DFT results

[r2SCAN] Au₂Ni₃Hf in #31: net magnetic moment = 0.00 μB/atom
[r²SCAN+U] FeMnSr₂O₆ in #225: net magnetic moment = 0.76 μB/atom
[r2SCAN] CsMn(CN)3 in Fm-3m: volume = 16.7 Å³/atom; vs observed: volume 18.64 Å³/atom (293 K, diffraction)
[r2SCAN] Ti8NbN in Cmcm: density = 5.07 g/cm³, cohesive energy = 5.27 eV/atom, states at Fermi level = 0.743 per eV per atom
[r²SCAN+rVV10] MoTlCl₄ in #2: density = 5.03 g/cm³, cohesive energy = 3.53 eV/atom
[r2SCAN] Ti2Nb2S7 in P3m1 (remark: the magnetic order is undecided): net magnetic moment = 0.30 μB/atom
[r²SCAN+U] Li2CoTiO4 in C2: formation energy = -2.42 eV/atom
[r2SCAN] FeMnKAs₂ in #66: largest atomic moment = 3.85 μB, magnetisation = 0.00 T
[r2SCAN] RuOF₃ in #9: density = 4.39 g/cm³, energy above competing phases = 111 meV/atom, cohesive energy = 3.95 eV/atom
[r2SCAN] AlSr₂LiGe₂ in #44: volume = 25.6 Å³/atom
[r²SCAN+rVV10] ZrScRbO₄ in #11: bulk modulus = 74 GPa
[r²SCAN+rVV10] HoLiF₄ in #51: formation energy = -3.99 eV/atom